Simulation summary

With hybrid DFT (HSE06), we obtain for rhombohedral BeS2Zn (#160) ((0001) biaxial strain, ε = -0.8%) a computed lowest direct bandgap of 4.497 eV.
With PBE0-1/3, we obtain for orthorhombic CdHg2Se6Zn3 (#25) a computed lowest direct bandgap of 2.403 eV.
Calculations on Ca2TaNO3 (Cmcm) (on the lattice of Sr2TaNO3) with GW (G₀W₀@r2SCAN) yield a computed lowest direct bandgap of 2.051 eV.
With r2SCAN0, we obtain for monoclinic Fe2OsP8Ru (#12) (under uniaxial strain of +1% in the [001] direction) a computed lowest direct bandgap of 2.451 eV.
With hybrid DFT (HSE06), we obtain for orthorhombic CuIrS4Si (#74) a computed lowest direct bandgap of 2.059 eV.
With RS-DDH, we obtain for monoclinic Ga4S7Sr (#15) a computed lowest direct bandgap of 3.387 eV.
With hybrid DFT (HSE06), we obtain for rhombohedral InO6SnSrY (#146) a computed lowest direct bandgap of 4.151 eV.
Calculations on ilmenite LiNbO3 (sheared by +4.5% between the [1-100] and [11-20] axes) with HISS yield a computed lowest direct bandgap of 6.301 eV, a strain energy of 4.255 meV/atom and a shear component of the stress tensor of 2.711 GPa. Measurements on unstrained LiNbO3 (R3c) find a smallest direct gap of 3.9 eV (single crystal, 298 K, direct transition).
Calculations on hexagonal AgTeTl (#187) with hybrid DFT (HSE06) yield a computed lowest direct bandgap of 0.842 eV.
With hybrid DFT (HSE06), we obtain for hexagonal AsNaZn (#187) a computed lowest direct bandgap of 1.013 eV.
With DFT (LDA), we obtain for cubic Ba2O6SSr (#225) a computed lowest direct bandgap of 3.424 eV.
Calculations on tetragonal Rb4SSe (#123) ((001) biaxial strain, ε = +0.5%) with hybrid DFT (HSE06) yield a computed lowest direct bandgap of 2.775 eV, a strain energy of 0.097 meV/atom and a half-trace of the in-plane stress tensor (compression negative) of 0.158 GPa.
Calculations on tetragonal Ag4Br5Na (#139) ((001) biaxial strain, ε = -1.6%) with MGGAC yield a computed lowest direct bandgap of 3.235 eV.
Calculations on cubic CoSb3 (#204) (at 0.5 GPa) with DFT (LDA) yield a computed lowest direct bandgap of 0.318 eV. Measurements on CoSb3 (Im-3) find a band gap of 0.04 eV (from Shubnikov-de Haas data, p-type).
With DFT (LDA), we obtain for monoclinic CsKO2Pd (#12) (at the lattice parameters of KRbPdO2) a computed lowest direct bandgap of 1.390 eV.
With DD-r2SCANH, we obtain for RbPbI3 (I4/mcm) a computed lowest direct bandgap of 2.775 eV.
With HSE06+D3(BJ), we obtain for triclinic PdPtS8Sn2 (#2) ((100) biaxial strain, ε = +3.6%) a computed lowest direct bandgap of 1.474 eV, a strain energy of 30.14 meV/atom and a half-trace of the in-plane stress tensor (compression negative) of 6.567 GPa.
Calculations on rhombohedral F6TaTl (#166) with GW (G₀W₀@r2SCAN) yield a computed lowest direct bandgap of 9.772 eV.
Calculations on cubic Li3N (#221) (under uniaxial strain of +1% in the [001] direction) with WC yield a computed lowest direct bandgap of 1.515 eV.
Calculations on triclinic BiCuO8W2 (#1) ((001) biaxial strain, ε∥ = +1%, ε⊥ = 0) with hybrid DFT (HSE06) yield a computed lowest direct bandgap of 2.429 eV. Experimentally, unstrained BiCuO8W2 (P1) has a smallest direct gap of 1.91 eV (powder, UV-visible absorption).
Calculations on tetragonal GaInLi2O4 (#82) with rMGGAC (remark: doubtful: the run may have ended in a false, metastable or unconverged electronic or spin state) yield a computed lowest direct bandgap of 3.232 eV.
With PBEsol+U+SOC, we obtain for trigonal O6PbV2 (#162) a computed lowest direct bandgap of 0.970 eV. In the lab, O6PbV2 (Pnma) shows a band gap of 2.6 eV.
With evGW0@PBEsol, we obtain for orthorhombic Mg2O7SrTi2 (#44) a computed lowest direct bandgap of 5.501 eV.
With HSE06+D3(BJ), we obtain for hexagonal AsBGaN (#187) a computed lowest direct bandgap of 0.620 eV.
Calculations on orthorhombic GeO3Zn (#38) with evGW0@r2SCAN yield a computed lowest direct bandgap of 4.461 eV.
With DSH, we obtain for hexagonal AgAlSe2 (#194) a computed lowest direct bandgap of 2.224 eV. Experimentally, AgAlSe2 (I-42d) has a band gap of 2.55 eV.
With DFT (PBEsol), we obtain for monoclinic Mg2O4Ti (#12) (at the lattice parameters of Mg2HfO4) a computed lowest direct bandgap of 2.579 eV.
Calculations on orthorhombic C2HfSi (#26) ((001) biaxial strain, ε∥ = -3.6%, ε⊥ = 0) with B3LYP yield a computed lowest direct bandgap of 1.344 eV.
With hybrid DFT (HSE06), we obtain for LaSc2In2N5 (C2/m) (on the lattice of YSc2In2N5) a computed lowest direct bandgap of 2.401 eV.
With PBEsol+D3, we obtain for trigonal AuLaMgP2 (#156) a computed lowest direct bandgap of 0.841 eV.
With DFT (PBEsol), we obtain for monoclinic Ba2CdO6Zn3 (#5) a computed lowest direct bandgap of 1.171 eV.
Calculations on Cu2CdGeSSe3 (Cm) with hybrid DFT (HSE06) yield a computed lowest direct bandgap of 1.078 eV and a hole conductivity effective mass (directional harmonic mean) of 0.293 m₀.